When CuAuNiGa intermetallic [F-43m, cubic] is calculated with SevenNet-l3i5 (machine-learned potential) (remark: without LO-TO splitting), the ω_max(Γ) is 162 1/cm.

We ran MACE-MPA-0 (machine-learned potential) on MnNi4 intermetallic [R-3m, rhombohedral] (remark: without LO-TO splitting) and found that its ω_max(Γ) is 264 1/cm.

When CuAu-ordered In0.5Ga0.5P [P-4m2, tetragonal] (-1.5% biaxial strain parallel to (001)) is calculated with DFT-PBE (remark: without LO-TO splitting), the ω_max(Γ) is 334 1/cm. In experiments on unstrained In0.5Ga0.5P (alloy, F-43m), the highest zone-centre phonon is 372 cm⁻¹ (infrared transmission).

When the titanium nitride TiN (-0.75% strain applied along the [111] axis) is calculated with DFT-PBEsol (remark: without LO-TO splitting), the ω_max(Γ) is 542 1/cm.